{"formula": "CaTa4O11", "sg": "P6_322", "xc": "r²SCANh", "calculated direct gap Eg^dir [eV]": 5.02, "density ρ [g/cm3]": 7.63, "energy relative to competing phases [meV/atom]": -16, "measured": "band gap = 4.5 eV (optical transmission), density = 7.54 g/cm³ (calciotantite)"}
{"formula": "La3Pd4Ge4", "sg": "Immm", "case": "(114) surface", "xc": "r²SCAN", "WF [eV]": 3.60}
{"formula": "Ge4SiSe6", "sg": "Cc", "case": "wavelength: 430, thickness: 500, diameter: 20, bias: 1.2, gap: HSE06, bands: hse06", "xc": "HSE06, with r²SCAN's spin-orbit correction", "calculated bandgap of the photodiode absorber [eV]": 1.71}
{"formula": "MgHf3N4", "sg": "Pm-3m", "xc": "r²SCAN", "degree of cancellation of the positive thermal expansivity contribution by negative-γ phonon modes at T = 300 K (r2SCAN meta-GGA) [%]": 0.00, "r2SCAN full-QHA average linear CTE at 300 K [10⁻⁶/K]": 6.6}
{"formula": "PbPdF6", "sg": "R-3", "xc": "r²SCAN", "K0 [GPa]": 19}
{"formula": "Hf4CN", "sg": "Cmmm", "xc": "r²SCAN+rVV10", "G [GPa]": 110, "Young's modulus of elasticity [GPa]": 278}
{"formula": "ordered Mg0.5Hg0.25Cd0.25S", "sg": "I-42m", "xc": "r²SCAN+rVV10", "volume per atom [Å^3/atom]": 23.8}
{"formula": "chalcopyrite AgGaTe2", "xc": "an independent-particle absorption spectrum (r²SCAN+rVV10, shifted to HSE06's gap)", "calculated energy of the absorption threshold above the fundamental gap [eV]": 0.17, "birefringence Δn at 589 nm": 0.008, "refractive index n (λ = 589 nm)": 3.71, "measured": "size of the birefringence = 0.017 (at 15000 nm), refractive index = 3 (infrared refractive index)"}